DFT results

| Formula | Space group | Case | Method | Result | experimental value |
|---|---|---|---|---|---|
| GeFe2O4 | I4_1/amd | - | MS2 | density of states within about 0.4 eV of the Fermi level 0.236 states/eV per atom; spin polarisation near the Fermi level -97.80 %; largest spin moment on one atom 3.604 μB | GeFe2O4 (Fd-3m): ordered moment = 4.05 μB (for Fe, the largest amplitude of a modulated moment, at 1.8 K, by neutron diffraction, on a powder) |
| ordered Ta0.5Nb0.5N | Imm2 | substitutional boron impurity at the nitrogen site (BN) (next to 4 Nb and 2 Ta), x_B = 25% | AM05 | density of states within about 0.4 eV of the Fermi level 0.550 states/eV per atom | - |